DFT results

Q: What does r²SCAN give for Y2Ti2Rh3 in R-3m (on the lattice of Y2Hf2Rh3)?
A: The D(E) averaged from about 0.2 eV below to about 0.2 eV above EF is 0.545 states/eV per atom.

Q: What does PET-MAD-S 1.6+D3(BJ) (machine-learned potential) give for ZnLaCsF₆ in P312?
A: The elastic tensor component C44 is 12.31 GPa, the polycrystalline Poisson's ratio ν (Hill average) is 0.356, the isotropic aggregate VP is 3.243 km/s, the transverse acoustic velocity vT in polycrystalline form is 1.534 km/s and the elastic-constant Debye temperature TD is 186.0 K.

Task: estimate the HISS+SOC result for C₄H₁₂F₄O₂S₂Sn₂ in P1̄ (at 3 GPa).
Answer: computed Eg^dir 5.746 eV

Task: estimate the MACE-MPA-0 (machine-learned potential) result for InFe₂Nb₂ in P4/mbm.
Answer: bulk modulus B0 142 GPa

Q: What does HSE06+D3 give for δ-gallium selenide (-1.2% uniaxial strain along [1-100])?
A: The average volume per atom is 24.9 Å³/atom.
Experiment gives unstrained GaSe (P63mc) a volume of 24.41 Å³/atom (diffraction).

Task: estimate the GW (G0W0 from r2SCAN) result for AlSBr in P3m1.
Answer: computed Eg^dir 4.824 eV

Task: estimate the HSE06 result for Al₅PAs₃Sb in Imm2 (on the lattice of Ga5PAs3Sb).
Answer: computed band gap 1.72 eV

Task: estimate the r2SCAN+D3(BJ) result for C20F18 in C2 (remark: doubtful).
Answer: electron band mass 8.50 m_e